Computed values

When LaYMo2N6 (Pm) (+2.4% uniaxial strain along [001]) is calculated with M06-HF, the theoretical smallest direct gap is 7.828 eV. We ran WC on calcium strontium antimonide (CaSr$_{2}$Sb$_{2}$) (P-3m1) and found that its theoretical smallest direct gap is 0.687 eV. When RbKCa2P2 (P4mm) (on the lattice of RbKCa2As2) is calculated with WC, the theoretical smallest direct gap is 1.509 eV. When Cs$_{2}$PbBrI$_{3}$ (Immm) is calculated with DFT (LDA), the theoretical smallest direct gap is 1.786 eV. We ran PBE0 on silver indium iodide (AgInI$_{4}$) (I-4) and found that its theoretical smallest direct gap is 3.860 eV. When CaCu$_{2}$SiSe$_{2}$Te$_{2}$ (C2) is calculated with hybrid DFT (HSE06), the theoretical smallest direct gap is 2.142 eV. We ran BEEF-vdW on tin selenide (SnSe) (R-3m) (remark: doubtful: it relaxed to a cell whose proportions differ from the given one's by over 8%) and found that its theoretical smallest direct gap is 0.382 eV. Experiment gives SnSe (orthorhombic layered Pmcn, Pnma) a smallest direct gap of 1.05 eV (300 K, polarised white-light reflection/transmission). We ran hybrid DFT (HSE06) on B3 BeS (under 3 GPa pressure) and found that its theoretical smallest direct gap is 6.951 eV. When In$_{2}$BNP$_{2}$ (Cm) (-0.75% [001] uniaxial strain) is calculated with hybrid DFT (HSE06), the theoretical smallest direct gap is 0.684 eV, the energy relative to the unstrained cell is 0.387 meV/atom and the uniaxial stress, positive in tension is -0.971 GPa. When potassium lutetium oxide (KLuO$_{2}$) (R-3m) is calculated with WC, the theoretical smallest direct gap is 3.616 eV. When strontium barium sulfide (Sr$_{3}$BaS$_{4}$) (Cmmm) is calculated with hybrid DFT (HSE06), the theoretical smallest direct gap is 3.316 eV. We ran hybrid DFT (HSE06) on RbIrSe2 (R3m) and found that its theoretical smallest direct gap is 2.134 eV.